First-principles data

Compound & Space group & System & experiment & Method & Remark & Result \\
\hline
intermetallic HfTiPd2W2 & Imm2, No. 44 & uniaxial [010] strain of +1.5% & - & PET-OMat-S (machine-learned potential) & - & lowest zone-centre optic mode frequency (negative when imaginary) -26.78 1/cm \\
palladium boride (PdB3) & P-6m2, No. 187 & - & - & r2SCAN & - & density ρ 6.646 g/cm^3; average nearest-neighbor distance 1.816 Å; a 2.921 Å; cell length c 4.695 Å; ⟨dNN⟩ (Pd site, 8-fold coordination) 2.316 Å \\
intermetallic Cr2Pd & P4/nmm, No. 129 & under 2 GPa & - & MS-B86bl & - & mean atomic volume 12.4 Å3/atom \\
CrMn2Ni & Fm-3m & - & - & MEAM (force field) & - & lowest zone-centre optic mode frequency (negative when imaginary) 160.3 1/cm \\
yttrium gallium aluminum nitride (YGa4AlN6) & P3m1, No. 156 & - & - & r2SCANh & - & calculated band gap 2.99 eV \\
27R-SiC & R3m & +1.5% uniaxial strain along [1-100] & - & MACE-MPA-0 (machine-learned potential) & - & E_strained − E_unstrained 3.041 meV atom⁻¹; uniaxial tensile stress (negative in compression) 6.181 GPa \\
ScGaN2 & C2/m & - & - & HSE06 & - & calculated lowest direct band-gap energy E_dir 2.585 eV \\
In2Ga3N3Sb2 & R3m & - & - & r2SCAN+SOC & doubtful & mean density of states in a window of roughly ±0.2 eV centred on EF 0.154 states/eV per atom \\
intermetallic ScZrZn4Ga2 & P-6m2, No. 187 & - & - & HSE06 & - & mean density of states in a window of roughly ±0.2 eV centred on EF 0.372 states/eV per atom \\
intermetallic Ti3Au & I4/mmm, No. 139 & in the Ti3Cu lattice & - & PBEsol & - & mean density of states in a window of roughly ±0.2 eV centred on EF 1.308 states/eV per atom; orientationally averaged unscreened plasma frequency 4.042 eV; ħω_p,ab 4.470 eV; ħω_p,c 3.006 eV; directionally averaged resistivity–mean free path product 8.983 10⁻¹⁶ Ω m²; ρλ perpendicular to the c-axis 7.682 10⁻¹⁶ Ω m² \\
GaBAs2 & P3m1, No. 156 & under biaxial strain of +1.2% in the (0001) plane & - & r2SCAN & - & mean atomic volume 18.5 Å3/atom \\
intermetallic TiCo2Sn & Fm-3m, No. 225 & in the HfCo2Sn lattice & unstrained TiCo2Sn (full Heusler, Fm-3m): saturation moment per atom 0.49 μB & MS2 & - & magnetization M 0.50 Bohr magnetons per atom \\
3R graphite (C) & - & under biaxial strain of -1.2% in the (0001) plane & unstrained C (R-3m): volume 8.74 Å³/atom (diffraction) & rev-vdW-DF2 & - & mean atomic volume 8.5 Å3/atom \\
Ba4Sr2Se3Te3 & P-1 & - & - & PBEsol & - & mean atomic volume 36.5 Å3/atom \\
Ge3Si7 & Imm2 & - & - & HSE06 & - & calculated lowest direct band-gap energy E_dir 0.982 eV \\
strontium zinc cadmium oxide (Sr2Zn3CdO6) & C2, No. 5 & - & - & AM05 & - & CBM effective mass 0.25 m₀ \\